Computed values

According to PET-OMat-S (machine-learned potential), LaRu2FeO6 (#146) has a volume of 11.9 Å³ per atom. At the PBEsol level, Sr3Mg2Ag2Bi4 (#164) (-1.2% biaxial strain in the (0001) plane) shows a volume of 29.8 Å³ per atom. At the WC level, CuWS4 (#13) (at 2 GPa) shows a volume of 16.5 Å³ per atom. At the PBEsol level, Ga2Al4As3N3 (#156) shows a volume of 16.0 Å³ per atom. According to r2SCAN, Zr2Co2Cu (#71) has a volume of 15.2 Å³ per atom. According to r2SCAN, Pd2Li13 (#2) has a volume of 17.4 Å³ per atom. According to PET-OMat-S (machine-learned potential), Cd4SnS3Se2 (#139) (at 1 GPa) has a volume of 22.5 Å³ per atom. At the r2SCAN level, BaAgAlGa2 (#44) shows a volume of 22.9 Å³ per atom. Experimentally, KO (Cmce) has a volume of 19.10 Å³/atom (diffraction). At the LDA level, KO (#64) shows a volume of 17.3 Å³ per atom. At the r2SCAN level, ordered Mg0.5Cd0.5CoNiIn (#115) (at 2 GPa) (remark: doubtful) shows a volume of 14.7 Å³ per atom. According to MACE-MPA-0 (machine-learned potential), PrFeSiGe (#38) (-3% uniaxial strain along [001]) has a volume of 18.2 Å³ per atom. According to PET-MAD-S 1.6 (machine-learned potential), La4Pd3Rh (#8) (Cc order) has a volume of 24.6 Å³ per atom. When unstrained LaNiO3 (R-3c) is measured, the volume is 11.25 Å³/atom (diffraction). At the HSE06 level, LaNiO3 (#167) (-1.5% biaxial strain in the (0001) plane) shows a volume of 10.8 Å³ per atom. Experimentally, unstrained SiO2 (P3221) has a volume of 13.03 Å³/atom (diffraction). At the non-SCC DFTB (tight binding) level, SiO2 (P6322) (-1.6% uniaxial strain along [11-20]) shows a volume of 14.5 Å³ per atom. At the PBEsol level, HfZrMoTiO8 (P222) (-0.8% uniaxial strain along [010]) shows a volume of 10.4 Å³ per atom. Experiment gives unstrained Sc6WO12 (R-3) a volume of 11.66 Å³/atom (diffraction). According to r2SCAN, Sc6WO12 (#148) (+1% uniaxial strain along [1-100]) has a volume of 11.5 Å³ per atom. According to EAM (force field), Co2PdPt4 (#107) has a volume of 13.8 Å³ per atom. According to HSE06, SrHfO3 (Cmcm) (-2% uniaxial strain along [100]) has a volume of 20.7 Å³ per atom. According to PBEsol, SnCd3SeTe3 (#38) has a volume of 31.3 Å³ per atom. According to MS0, Mg6Rh2Pt (#164) (+2% biaxial strain in the (0001) plane) has a volume of 17.1 Å³ per atom. At the r2SCAN level, V3Cr3Ge2 (#155) (+0.8% biaxial strain in the (0001) plane) shows a volume of 12.5 Å³ per atom. At the rev-vdW-DF2 level, WVS4 (#160) shows a volume of 17.4 Å³ per atom. According to r2SCAN, SrMgNi4Sn2 (#166) has a volume of 17.7 Å³ per atom. According to PBEsol, ScHfTaO6 (#163) (-0.75% biaxial strain in the (0001) plane) has a volume of 11.9 Å³ per atom.